Calculated properties

## (110)-oriented tetragonal ordered Cd0.5Zn0.5Te surface in I-42d, #122, 8.9 Å film
PET-OMat-S (machine-learned potential) results
γ_surf: 0.21 J m⁻²

## hexagonal Al5Mo in P6_322, #182
r2SCAN meta-GGA results
a-axis length: 4.871 angstrom
lattice constant c: 8.820 angstrom
measured: a = 4.912, c = 8.86 Å (diffraction)

## (010)-oriented orthorhombic ordered Si0.5Ge0.5 surface in Imm2, #44, 19.4 Å film, hydrogen-capped
DFT (PBEsol) results
slab thickness between the outermost non-H nuclei: 16.92 angstrom
d_min (non-H atoms only): 2.339 angstrom

## monoclinic ordered Hf0.25Zr0.5Ti0.25Se2 in P2/m, #10, 2D sheet, 2 layers
optB88-vdW results
E_vac − E_CBM: 5.52 eV

## L10 PdPt, under -0.5% of biaxial strain in the (001) plane
PBE+rVV10L results
remark: doubtful
near-Fermi-level density of states (DOS, window half-width ≈ 0.4 eV): 1.493 states/eV per atom

## (010)-oriented orthorhombic ordered Hg0.4Zn0.6S0.8Se0.2 surface in Imm2, #44, 4.0 Å film
SCAN results
computed min. direct gap: 1.806 eV

## GeSi2N4 in P21/m, (010) surface, 5.9 Å film
PBE+D3(BJ) results
VBM depth below vacuum: 6.33 eV

## orthorhombic ordered Zr0.5Ti0.5Ge in Amm2, #38
DFT-LDA results
computed band gap: 0.00 eV

## rhombohedral ordered ScGa0.5Al0.5S3 in R3, #146
DFT (PBE) results
mean atomic volume: 19.8 Å³/atom

## AsBr3I3Sb, 2D sheet
MS2 results
remark: doubtful
E_vac − E_CBM: 3.87 eV

## ordered Sn0.5Si0.5STe0.5Se0.5, 2D sheet
PET-MAD-S 1.6 (machine-learned potential) results
remark: doubtful: the cell and its end members may not have kept one structure
mixing energy relative to isostructural SnSiS2Se2 and SnSiS2Te2 sheets: -3.010 meV per atom

## rhombohedral ordered Hf0.75Ti0.25C in R-3m, #166
DFT (PBEsol) results
near-Fermi-level density of states (DOS, window half-width ≈ 0.4 eV): 0.163 states/eV per atom

## (001)-oriented B1 niobium carbide surface, 8.9 Å film
DFT (PBEsol) results
γ_surf: 1.70 J m⁻²
measured: NbC (Fm-3m): mean surface energy = 2.35 J/m²

## monoclinic Mo2ReS5Se in Cm, #8, 2D sheet, 1 layer
PBE+D3(BJ) results
mean distance to the closest neighbouring atom: 2.405 angstrom
z_max − z_min of the atomic positions: 3.286 angstrom
a-axis length: 3.213 angstrom
b-axis lattice constant: 16.44 angstrom

## Zn2SiO4 in Pbam, (010) surface, 4.7 Å film
SevenNet-0 (machine-learned potential) results
γ_surf: 0.86 J m⁻²

## NiCuSi in F-43m, (110) surface, 9.5 Å film
revPBE results
γ_surf: 1.35 J m⁻²

## (110)-oriented β-mercury sulfide surface in F-43m, #216, 16.7 Å film
vdW-DF-cx results
remark: doubtful: it includes the strain energy of another functional's geometry
γ_surf: 0.32 J m⁻²

## trigonal C2SiTa in P3m1, #156, nitrogen-for-carbon substitution (NC) (site 3 of 6), 1 in 18
DFT (PBEsol) results
near-Fermi-level density of states (DOS, window half-width ≈ 0.4 eV): 0.348 states/eV per atom

## Hf4N3 in I4/mmm
DFT (PBEsol) results
a-axis length: 4.480 angstrom
lattice constant c: 9.020 angstrom

## monoclinic ordered GaSe0.75S0.25 in Cm, #8, 2D sheet, 4 layers
rVV10 results
remark: doubtful
E_vac − E_CBM: 4.46 eV

## PbSn2O3 in P21/m, sheet, 2 layers
r2SCAN+rVV10 results
E_vac − E_CBM: 3.02 eV

## MgZnO2 in C2/m, (010) surface, 6.0 Å film
DFT (PBEsol) results
mean distance to the closest neighbouring atom: 1.990 angstrom
film thickness measured between the outermost atomic centers: 4.726 angstrom
shortest interatomic distance d_min: 1.964 angstrom

## tetragonal GeSiW in I4mm, #107
DFT (PBE) results
N(EF): 0.140 states/eV per atom
polycrystalline shear modulus in the Voigt-Reuss-Hill approximation: 154.9 GPa
modulus of elasticity (Hill average): 366.7 GPa
elastic stiffness constant C11: 357.5 GPa
elastic stiffness constant C12: 122.2 GPa
elastic stiffness constant C13: 91.86 GPa

## rhombohedral N5NbTi4 in R-3m, #166, neutral niobium-on-titanium antisite (NbTi) (site 2 of 2), 40-atom cell, from the pure elements
PET-OMat-S (machine-learned potential) results
energy of formation: 1.64 eV

## ordered HgSbSe2.5S0.5, 2D sheet
PBEsol+D3 results
E_vac − E_CBM: 4.82 eV

## Zn2STe in R3m, (11-20) surface, 6.1 Å film
DFT (PBEsol) results
VBM depth below vacuum: 5.51 eV

## HgZnO2 in P3m1, N substituting for O (4-fold site), 1 in 18
DFT (PBEsol) results
a-axis length: 3.320 angstrom
lattice constant c: 5.919 angstrom
⟨d⟩ from the doped site to its 4 NNs: 1.999 angstrom
relative change in mean atomic volume: -0.299 %

## AlN (aluminum nitride), (11-20) surface plane, 4.7 Å film
DFT (PBE) results
VBM depth below vacuum: 5.36 eV
measured: AlN (P63mc): ionisation energy = 9.5 eV (air-exposed epitaxial film, unchanged after sputter and anneal, synchrotron ARUPS)

## (111)-oriented L12 FePt3 surface in Pm-3m, #221, 8.9 Å film
vdW-DF-cx results
remark: not the ground state; doubtful
magnetic moment: 1.02 μ_B/atom

## rhombohedral graphite (carbon) in R-3m, #166, neutral vacancy (VC), 32-atom cell
rev-vdW-DF2 results
remark: doubtful: the moment doesn't fit the electron count, so bands are partly filled on this k-mesh
net spin magnetic moment per cell: 0.887 μ_B
max. atomic spin moment ms: 0.140 μ_B

## monoclinic ordered Ge0.3125Si0.6875 in Pm, #6, neutral silicon-on-germanium antisite (SiGe) (site 2 of 5), 32-atom cell, Ge-rich
PET-OMAD-S (machine-learned potential) results
energy of formation: -0.05 eV

## monoclinic ordered In0.8Ga0.2As0.4Sb0.6 in Cm, #8, aluminum-for-indium substitution (AlIn) (site 3 of 4), 1 in 12
r2SCAN meta-GGA results
a-axis length: 14.65 angstrom
b-axis lattice constant: 4.431 angstrom
lattice constant c: 10.87 angstrom
⟨d⟩ from the doped site to its 4 NNs: 2.625 angstrom
relative change in mean atomic volume: -1.521 %